Calculated properties

Task: estimate the r2SCAN+rVV10 result for ZnGa2GeN4 (I-42m).
Answer: calculated band-gap energy 2.05 eV
When ZnGa2GeN4 (alloy, P63mc) is measured, the band gap is 3.02 eV.

Q: What does r2SCAN give for Cd₅OSe₄ (#119)?
A: The calculated band-gap energy is 0.79 eV.

Task: estimate the r2SCAN result for hexavanadium tridecaoxide (#12).
Answer: calculated band-gap energy 0.00 eV
Experiment gives V6O13 (phase not stated) a band gap of 0.12 eV (100 K, insulating phase, approximate, angle-integrated photoemission gap, soft X-ray photoemission).

Q: What does HSE06 give for Cu6As4S9 (P1)?
A: The calculated band-gap energy is 1.05 eV.

Task: estimate the r2SCANh result for Ba2Ta2O7 (Cmcm).
Answer: calculated band-gap energy 4.30 eV

Task: estimate the r2SCAN+rVV10 result for ScTiAs (#129).
Answer: calculated band-gap energy 0.00 eV

Task: estimate the an optimally tuned hybrid result for CsErO₂ (#194) (remark: 4f levels left out).
Answer: calculated band-gap energy 4.96 eV

Task: estimate the rev-vdW-DF2 result for In₃Te₂Se₂ (#12).
Answer: calculated band-gap energy 0.00 eV

Task: estimate the r2SCAN result for Mo2CoBe3 (P63/mmc).
Answer: calculated band-gap energy 0.00 eV

Q: What does r2SCAN+rVV10 give for SnTe3 (P4/mmm)?
A: The calculated band-gap energy is 0.00 eV.

Q: What does G0W0 with spin-orbit coupling give for pyroxene-type BiGaO₃?
A: The calculated band-gap energy is 3.30 eV.

Q: What does r2SCAN give for Sr5ZnTl4 (P4/mmm)?
A: The calculated band-gap energy is 0.00 eV.

Q: What does HSE06+D3 give for GeS2 (P63mc)?
A: The calculated band-gap energy is 1.27 eV.
In experiments on GeS2 (phase not stated), the band gap is 3.4 eV.

Task: estimate the r2SCAN result for Cu₂CdSiS₄ (#121).
Answer: calculated band-gap energy 1.41 eV
In the lab, Cu2CdSiS4 (wurtz-stannite, Pmn21) shows a band gap of 2.45 eV (300 K, indirect).

Q: What does HSE06 give for Sr3TaAs3O (Pnma)?
A: The calculated band-gap energy is 1.86 eV.

Task: estimate the r2SCAN+rVV10 result for K₂SnSe₃ (#2).
Answer: calculated band-gap energy 2.08 eV

Task: estimate the HSE06 result for AlGeTe (R-3m).
Answer: calculated band-gap energy 1.26 eV

Task: estimate the r2SCAN result for Ti₄CN₃ (#65).
Answer: calculated band-gap energy 0.00 eV

Q: What does HSE06 give for KAs (#19)?
A: The calculated band-gap energy is 1.32 eV.

Task: estimate the HSE06 result for Sn₃SiO₈ (#154).
Answer: calculated band-gap energy 3.88 eV

Q: What does HSE06+D3 give for GeAs2S4 (R-3m)?
A: The calculated band-gap energy is 1.08 eV.

Q: What does DD-r2SCANH give for BaSmCuS3 (Cmcm) (remark: 4f levels left out)?
A: The calculated band-gap energy is 2.41 eV.

Q: What does DD-r2SCANH with spin-orbit coupling give for barium tetragermanate (#150)?
A: The calculated band-gap energy is 6.92 eV.

Q: What does HSE06 give for Cd₂Ge₃O₈ (#12)?
A: The calculated band-gap energy is 3.60 eV.

Q: What does HSE06 give for AgCuCdSnS₄ (#82)?
A: The calculated band-gap energy is 1.11 eV.

Task: estimate the HSE06 result for thortveitite (scandium disilicate).
Answer: calculated band-gap energy 6.39 eV

Task: estimate the HSE06 result for Cu4TiTe4 (P-43m).
Answer: calculated band-gap energy 1.67 eV

Q: What does r2SCAN give for Zn₂Sn₃O₈ (#12)?
A: The calculated band-gap energy is 1.98 eV.

Task: estimate the HSE06 result for Mg₂In₂Se₄S (#164).
Answer: calculated band-gap energy 1.62 eV

Q: What does HSE06 give for NdBi₂O₄Cl (#123) (remark: 4f levels left out)?
A: The calculated band-gap energy is 2.25 eV.

Task: estimate the r2SCAN0 result for SrDy₂O₄ (#62) (remark: 4f levels left out).
Answer: calculated band-gap energy 6.35 eV

Q: What does HSE06 give for Cu₂InGaO₄ (#164)?
A: The calculated band-gap energy is 1.87 eV.